Simulation summary

* SrRu$_{2}$Si$_{2}$ [I4/mmm]: PBEsol average volume per atom 17.7 Å³ per atom
* hexagonal-diamond Ge [P6$_{3}$/mmc], -2% uniaxial strain along [1-100]: GFN1-xTB (tight binding) average volume per atom 24.1 Å³ per atom [lab value: unstrained Ge (Fd-3m): volume = 22.63 Å³/atom (diffraction)]